formula	space group	system	functional	mean atomic volume [Å³/atom]	expt.
orthorhombic GdBiSe3	Pnma	-	DFT-r2SCAN	27.2	-
triclinic LaTa2Sb(PO4)4(SO4)2	P1	-	DFT-HSE06	15.4	-
trigonal Ge3Te2Se	P-3m1	-	r2SCAN+rVV10	24.6	-
tetragonal ScCu4Zn8	I4/mmm	-	DFT-r2SCAN	13.8	-
rhombohedral BiSc7In24S48	R3	-	r2SCANh	22.1	-
orthorhombic LiSi2N3	Cmc21	-	DFT-HSE06	9.7	-
monoclinic TaNb2Te6	C2/m	-	optB86b-vdW	26.2	-
K2CuCl5	I4mm	-	r2SCAN+rVV10	26.1	-
Mn5Ge	P21/m	-	DFT-r2SCAN	14.4	-
orthorhombic Ta2NbPd3	Pmma	-	DFT-r2SCAN	16.1	-
tetragonal AgPS	I-4	-	r2SCAN+rVV10	22.9	-
orthorhombic ZrTiNbN4	Amm2	-	DFT-r2SCAN	10.8	-
tetragonal CaNi2Ge3	I4/mmm	-	DFT-r2SCAN	16.7	-
rhombohedral Ba4PtO6	R-3c	-	r2SCAN+rVV10	17.2	volume 17.26 Å³/atom (diffraction)
cubic calcium sulfide	F-43m	-	r2SCANh	31.0	CaS (Fm-3m): volume 23.03 Å³/atom (diffraction)
monoclinic PbHg7Zn24Se32	Cm	-	HSEsol	23.9	-
triclinic Bi4Ta2O11	P-1	-	DFT-HSE06	14.7	-
orthorhombic Y3BiTe2	Immm	-	r2SCAN+rVV10	29.7	-
orthorhombic ZrFeGe2	Cmce	-	DFT-r2SCAN	15.9	-
monoclinic Sn4TeSe3	Pm	-	r2SCAN+rVV10	28.7	-
cubic Nb3Fe3N	Fd-3m	non-spin-polarized	DFT-r2SCAN	12.5	-
orthorhombic cesium ruthenate	Pnma	-	r2SCAN+rVV10	21.8	-
CdAlSbTe	R3m	-	r2SCAN+rVV10	31.7	-
orthorhombic LiHg2AlTe4	Pmn21	-	r2SCAN+rVV10	32.1	-
monoclinic NiPt2Te2	C2/c	-	r2SCAN+rVV10	18.3	-
Nowotny–Juza lithium zinc nitride	-	-	DFT-r2SCAN	9.6	volume 9.67 Å³/atom (diffraction)
tetragonal Sr2OSe	P4/nmm	-	r2SCAN+rVV10	24.4	-
trigonal MgZn4Se5	P3m1	-	DFT-r2SCAN	23.4	-
monoclinic SnSi2O6	C2/c	-	DFT-r2SCAN	12.1	-
tetragonal KAgSe	P4/nmm	-	r2SCAN+rVV10	25.4	volume 25.84 Å³/atom (diffraction)
tetragonal Ti7V16WO32	I-42m	-	r2SCAN+U	11.1	-
Ti3Ta	Fm-3m	-	DFT-r2SCAN	17.4	-